Computed values

formula & symmetry & case & functional & remark & result & experimental value \\
\hline
AlGaInSb$_{3}$ & Cm & - & SCAN & doubtful: the gap is so narrow that the bands may be inverted & mean electron mass 0.02 m_e & - \\
Mo$_{3}$W$_{2}$Ta$_{2}$ & C2/m & under biaxial strain of -2.4% in the (001) plane, other dimensions fixed & PET-OMat-S (machine-learned potential) & - & energy relative to the unstrained cell 35.27 meV/atom; mean in-plane stress, positive in tension -15.21 GPa & - \\
AlB2-type calcium disilicide & - & - & SevenNet-0 (machine-learned potential) & - & energy of formation -0.3 eV/atom & CaSi2 (R-3m): formation enthalpy = -151.04 kJ/mol \\
MoW$_{3}$Se$_{6}$Te$_{2}$ & P3m1 & +0.75% biaxial strain parallel to (0001) & MACE-MPA-0+D3(BJ) (machine-learned potential) & - & energy relative to the unstrained cell 1.292 meV/atom; mean in-plane stress, positive in tension 1.264 GPa & - \\
In$_{2}$RhLi & Fm$\bar{3}$m & - & DFT (PBE) & - & energy of formation -0.4 eV/atom & - \\
Au$_{2}$Nb & P6/mmm & at a pressure of 3 GPa & MACE-MPA-0 (machine-learned potential) & - & bulk modulus 219 GPa & - \\
ZrHfSi$_{2}$O$_{8}$ & I$\bar{4}$m2 & at a pressure of 3 GPa & MACE-MPA-0 (machine-learned potential) & without LO-TO splitting & top optical phonon 978 cm-1 & ZrHfSi2O8 (alloy, I41/amd) at ambient pressure: highest zone-centre phonon = 1014 cm⁻¹ (Raman spectroscopy) \\
SnCu$_{3}$ & Fm$\bar{3}$m & same cell size and shape as Ni$_{3}$Sn & DFT (PBEsol) & - & theoretical band gap 0.0 eV & unstrained SnCu3 (phase not stated): band gap = 0 eV (a metal, no gap) \\
Co$_{4}$Fe$_{2}$W$_{6}$B & Fd$\bar{3}$m & - & DFT (PBE) & - & theoretical gap between filled and empty bands at the mesh's k-points, which can be wider than the band gap (0 if under 0.1 eV) 0.00 eV & - \\
Zn$_{2}$CdSnO$_{4}$ & P1 & - & DFT (PBE) & - & energy of formation -1.2 eV/atom & - \\
Zn$_{2}$CdMgS$_{4}$ & P3m1 & - & MACE-MPA-0 (machine-learned potential) & - & elastic constant C44 18.62 GPa & - \\
Ni2AsBr & P-4m2 & - & DFT (PBEsol) & - & volume 18 Å³/atom & - \\
Y4P2Se3 & P-6m2 & - & MACE-MPA-0 (machine-learned potential) & - & energy of formation -1.3 eV/atom & - \\
Ta$_{2}$HfSi$_{3}$C$_{6}$ & P3m1 & same cell size and shape as Ta$_{2}$VSi$_{3}$C$_{6}$ & r2SCAN+D3(BJ)+SOC & - & theoretical band gap 0.0 eV & - \\
ordered Ni$_{2}$Ge$_{0.5}$Sn$_{0.5}$ & P$\bar{6}$m2 & at a pressure of 7.5 GPa & DFT (LDA) & - & density of states within about 0.2 eV of the Fermi level 0.585 states/eV per atom & - \\
Fe$_{4}$ZrSr & F$\bar{4}$3m & treated as non-magnetic & DFT (PBE) & - & lattice constant a 7.129 Å; density 7.373 g/cm³; mean distance to the nearest neighbour 2.640 Å & - \\
Ge$_{2}$Au$_{2}$Te$_{5}$ & P$\bar{3}$m1 & - & DFT (PBEsol) & doubtful & density of states within about 0.2 eV of the Fermi level 0.394 states/eV per atom & - \\
ordered Si$_{0.5}$Ge$_{0.5}$ & R3m & - & SevenNet-0 (machine-learned potential) & - & volume 22 Å³/atom & - \\
cubic lead zirconium oxide & - & - & optB88-vdW & - & volume 15 Å³/atom & PbZrO3 (Pbam): volume = 14.27 Å³/atom (100 K, diffraction) \\
ordered Mg$_{0.5}$Zn$_{0.5}$Se & R$\bar{3}$m & uniaxial [0001] strain of -1% & DFT (PBE) & - & mean transverse strain 0.238 % & - \\
CuZnW2O8 & P2 & - & DFT (PBEsol) & - & density 7.986 g/cm³; mean distance to the nearest neighbour 1.876 Å; lattice constant a 4.631 Å; lattice constant b 5.735 Å; lattice constant c 4.893 Å; β of the conventional cell 91.72 ° & - \\
Cr$_{2}$LaBO$_{6}$ & R32 & - & DFT (PBE) & - & theoretical smallest direct gap 1.374 eV & - \\
Al8ScEu & C2/m, No. 12 & uniaxial strain ∥ [010]: -2.25%, transverse dimensions constant & DFT (LDA) & - & density of states within about 0.2 eV of the Fermi level 0.524 states/eV per atom; spin polarisation near the Fermi level 15.69 %; largest spin moment on one atom 6.506 μB; energy relative to the unstrained cell 3.153 meV/atom; uniaxial stress, positive in tension -2.322 GPa & - \\
BaTiO3 & Amm2 & - & GW (G0W0 from LDA) & - & theoretical band gap 3.8 eV & BaTiO3 (P4mm): band gap = 3.1 eV (undoped, approximate) \\